Formula; Symmetry; Case; experimental value; Functional; Result
NaNCO; #160; ε_biax = +1.2% in the (0001) plane; unstrained NaNCO (R3m): volume = 13.93 Å³/atom (diffraction); GGA-PBEsol; volume per atom 15 Å³ per atom
fcc silver; -; -; -; GGA-PBE; mean density of states in a window of roughly ±0.4 eV centred on E_F 0.261 states/eV per atom